Simulation summary

PbCdTe2 in Cm | HSE06@PBE | calculated band gap 1.4 eV
Janus SnSSe in P3m1, at 1 GPa | DFT-HSE06 | calculated band gap 1.2 eV; vs lab value: SnSSe (alloy, P-3m1): band gap = 1.59 eV (nanostructure, diffuse reflectance)
Sc3In2AlN6 in Cm, no. 8 | DFT-PBEsol | calculated band gap 1.3 eV
hcp Ti, -1.6% isotropic strain within the (0001) plane | DFT-PBE | calculated band gap 0.0 eV; vs lab value: unstrained Ti (P63/mmc): band gap = 0 eV (a metal, no gap)
rocksalt CaSe in Fm-3m, no. 225, 0.5 GPa | HSE06+D3(BJ) | calculated band gap 3.0 eV; vs lab value: CaSe (NaCl type, Fm-3m) at ambient pressure: band gap = 3.85 eV (single crystal, 2 K, indirect, X conduction band to Gamma valence band)
Na2BiSbO6 in R3, +2% biaxial strain in the (0001) plane | HSE06@PBE | calculated band gap 2.6 eV
TiAl3O6 in R3, no. 146, +2.25% isotropic strain within the (0001) plane | rev-vdW-DF2 | calculated band gap 0.0 eV
HfSSe in P3m1, no. 156 | RPBE | calculated band gap 0.6 eV
Al6PAs5 in P3m1 | HSE06@PBE | calculated band gap 2.3 eV
ordered Mg0.5Zn0.5O in P3m1, no. 156, +3% isotropic strain within the (0001) plane | HSE06@PBE | calculated band gap 3.5 eV; vs lab value: Mg0.5Zn0.5O (alloy): band gap = 4.5 eV (film, metastable solid solution)
PtNiGeSi in P21, -2.25% uniaxial strain along [100] | SCAN | calculated band gap 0.0 eV
InGa2As2Sb in I-4m2, no. 119, under +2.4% shear between [110] and [001] | DFT-PBEsol | calculated band gap 0.0 eV
Ti2MoCN2 in Imm2, no. 44 | DFT (LDA) | calculated band gap 0.0 eV
Al2PAs in R3m, at 2 GPa | DFT-PBEsol | calculated band gap 1.2 eV
AuAlTe2 in R-3m | DFT (LDA) | calculated band gap 0.0 eV
GaAlO3 in Cm, no. 8, (001) biaxial strain, ε∥ = +1%, ε⊥ = 0 | DFT-PBE | calculated band gap 2.8 eV; vs lab value: GaAlO3 (alloy, R-3c): band gap = 6.45 eV (film, XPS energy-loss onset)
KIn2Cl3 in Immm, no. 71 | DFT-r2SCAN | calculated band gap 2.5 eV
half-Heusler HfNiSn in F-43m, -1.5% uniaxial strain along [111] | DFT-PBEsol | calculated band gap 0.3 eV; vs lab value: HfNiSn (F-43m): band gap = 0.49 eV (roughly, above 200 K, from the activation of conduction, on a single crystal)
PbBr4 in P-43m, on the lattice of SnBr4 | r²SCAN+rVV10 | calculated band gap 0.7 eV
Mg2CaHgSe4 in R3m | DFT-PBE | calculated band gap 0.6 eV
TiSiO4 in F-43m, no. 216 | PBE+rVV10L | calculated band gap 4.0 eV
Be3ZnO3Se in Pm, -1.5% uniaxial strain along [100] | HSE06@PBE | calculated band gap 1.4 eV
Ag3Au3Sn2 in R-3m, no. 166, at the lattice parameters of Ag3Cu3Sn2 | DFT-r2SCAN | calculated band gap 0.0 eV
α-PbO2-type SnO2 in Pbcn, no. 60 | r²SCANh | calculated band gap 2.8 eV; vs lab value: SnO2 (Pbcn): band gap = 3.74 eV (film, optical transmission)